DFT results

v2-sregTM run on Ir5Al4Ge [P4/mmm], +1% axial strain in the [110] direction finished: calculated band gap = 0.00 eV
rMS-RPBEl run on InLuZn [P-62m] finished: calculated band gap = 0.00 eV
HSE06+D3(BJ) run on Bi3S3O2 [I4/mmm] finished: calculated band gap = 0.75 eV
r2SCAN+SOC run on ScCu4Cd [F-43m], +2.4% (110) biaxial strain, out-of-plane dimension fixed finished: calculated band gap = 0.00 eV
HSE06 run on Hf2Mn3Fe [R-3m], +2% uniaxial strain along [0001] finished: calculated band gap = 0.00 eV
HSE12s run on ordered Zr0.5Hf0.5Zn2 [F-43m], lattice fixed to that of ZrTiZn4 finished: calculated band gap = 0.00 eV
HSE06 run on alpha-V2O5 [Pmmn], -1.5% biaxial strain in the (100) plane finished: calculated band gap = 3.31 eV; vs measured: unstrained V2O5 (Pmmn): optical gap 2.31 eV (powder, diffuse reflectance)
mBEEF run on MgSc2Pd3 [P4/mmm], +2.4% axial strain in the [110] direction finished: calculated band gap = 0.00 eV
B3PW91 run on rocksalt SrSe finished: calculated band gap = 3.79 eV; vs measured: optical gap 3.73 eV (NaCl type, 300 K, absorption edge)
HSE06+D3(BJ) run on AgAuGe2Se2S4 [Cm] finished: calculated band gap = 0.00 eV
r2SCAN+rVV10 run on Mg2Zn2SeTe3 [P-4m2] finished: calculated band gap = 2.21 eV
HSE06+D3(BJ) run on ScBi3Se2Te4 [Pm] finished: calculated band gap = 1.01 eV